Fe₂CrCSn (P4/mmm, #123) was studied in DFT (PBEsol), where its magnetization M equals 0.60 μ_B/atom.
ZrPtSe₃Te (Pm, #6) (under uniaxial strain of +0.75% in the [001] direction) was studied in r²SCAN+rVV10, where its average volume per atom equals 24.5 Å³/atom.
MoLaN₃ (P2₁/m, #11) (ε_biax = -2% in the (001) plane) was studied in hybrid DFT (HSE06), where its average volume per atom equals 16.4 Å³/atom.
Co₆Hf₂C (Fm3̄m, #225) was studied in DFT (LDA), where its magnetization M equals 0.14 μ_B/atom.
chromium disilicide (CrSi₂) (P4/mmm, #123) was studied in hybrid DFT (HSE06) (remark: not the ground state), where its N(E) within ~0.2 eV of EF equals 0.165 states/eV per atom, its near-EF spin polarization equals -68.90 % and its largest single-site spin moment (m_max) equals 2.080 Bohr magnetons.
Zr₅TiN₅ (C2/m, #12) was studied in PET-OMAD-S (machine-learned potential), where its average volume per atom equals 12.4 Å³/atom.
ZnPbMgSe₃ (P6₃mc, #186) (under an applied pressure of 6 GPa) was studied in TASK, where its calculated lowest direct bandgap equals 2.396 eV.
GaB₂ (P6/mmm, #191) was studied in DFT (PBEsol), where its average volume per atom equals 9.3 Å³/atom.
V2Ni3 (Cmcm) was studied in PET-OMat-S (machine-learned potential) (remark: without LO-TO splitting), where its highest optical phonon frequency at Γ equals 277 cm⁻¹.
Within DFT (r2SCAN), Pb₂Ca (R3̄m, #166) is found to have a unit cell dimension a of 4.669 Å, a lattice constant c of 16.20 Å, a calculated density of 7.403 g/cm^3 and a mean nearest-neighbour (NN) spacing of 3.161 Å.
Within DFT (r2SCAN), antifluorite K2ReCl6 (Fm-3m) (+3% uniaxial strain along [001]) (remark: not the ground state) is found to have an average volume per atom of 26.9 Å³/atom. Experiment gives unstrained K2ReCl6 (Fm-3m) a volume of 26.64 Å³/atom (diffraction).
Within DFT (r2SCAN), β-dialuminium titanium pentaoxide is found to have a formation energy of -3.30 eV/atom. In experiments on it, the formation enthalpy is -2625.5 kJ/mol (298 K).
Within DFT (PBEsol), CuAu-ordered InGaP2 (P-4m2) is found to have a Voigt–Reuss–Hill shear modulus of 40.49 GPa, an isotropic Young's modulus in the Voigt–Reuss–Hill (VRH) scheme of 102.9 GPa, an elastic stiffness c11 of 136.0 GPa, an elastic stiffness c12 of 30.11 GPa and an elastic stiffness c13 of 56.58 GPa.
Within DFT (r2SCAN), PbZn₂Y₂ (P4/mbm, #127) is found to have a formation energy of -0.52 eV/atom.
Within DFT (r2SCAN), Ga₂Pt₂La (P4/nmm, #129) is found to have a formation energy of -1.08 eV/atom.
Cd₂PbRb₂Se₄ (C2/m, #12) (under an applied pressure of 2 GPa) was studied in DFT (LDA), where its calculated Eg equals 1.04 eV.
Within LAK, PdIr₅ (P3̄m1, #164) is found to have a N(E) within ~0.2 eV of EF of 0.965 states/eV per atom.
ZnCdTl₂F₆ (Fm3̄m, #225) was studied in HLE16, where its calculated lowest direct bandgap equals 5.753 eV.
Within SevenNet-0+D3(BJ) (machine-learned potential), xenon(II) chloride (XeCl₂) (I4/mmm, #139) (remark: doubtful: it relaxed to a cell whose proportions differ from the given one's by over 8%) is found to have a formation energy of 0.02 eV/atom.
L10 IrNb (under uniaxial strain of -2% in the [001] direction) was studied in SCAN, where its average volume per atom equals 15.4 Å³/atom. Measurements on unstrained IrNb (P4/mmm) find a volume of 15.67 Å³/atom (diffraction).
Within PBEsol+DMFT, NiPtZr₂ (Amm2, #38) is found to have a calculated Eg of 0.00 eV.
Pb2SnTiO6 (R3m) was studied in SevenNet-l3i5 (machine-learned potential), where its average volume per atom equals 13.5 Å³/atom.
Within DFT (PBEsol), HoKRb₂F₆ (I4/m, #87) is found to have a formation energy of -3.27 eV/atom.
Within DFT (r2SCAN), Ga₃Al₂P₄As (R3m, #160) is found to have an average volume per atom of 20.8 Å³/atom.
RuZrTi₂N₄ (P6̄m2, #187) (under an applied pressure of 6 GPa) was studied in r²SCAN+SOC, where its N(E) within ~0.2 eV of EF equals 0.700 states/eV per atom.
Within MACE-MPA-0 (machine-learned potential), CoFe2Zn (P4mm) is found to have a formation energy of 0.00 eV/atom.
YIrGe2 (Cmcm) was studied in DFT (r2SCAN), where its θD^el equals 250.0 K.
Within vdW-DF2, TiHfSi₂O₈ (I4̄m2, #119) (fixed HfSnSi₂O₈ cell) is found to have a calculated Eg of 2.01 eV.
Within DFT (r2SCAN), ScLuC₃N₆ (R3, #146) is found to have a calculated Eg of 3.60 eV.
Within DFT (r2SCAN), CdHg3Zn3Se7 (R3m) is found to have an average volume per atom of 26.5 Å³/atom.
CrRhTe (Cmcm) (at 4 GPa) was studied in rVV10, where its bulk elastic modulus equals 85 GPa.
FeLuC₂ (P4/nmm, #129) was studied in hybrid DFT (HSE06), where its N(E) within ~0.2 eV of EF equals 0.281 states/eV per atom, its near-EF spin polarization equals 9.07 % and its largest single-site spin moment (m_max) equals 2.091 Bohr magnetons.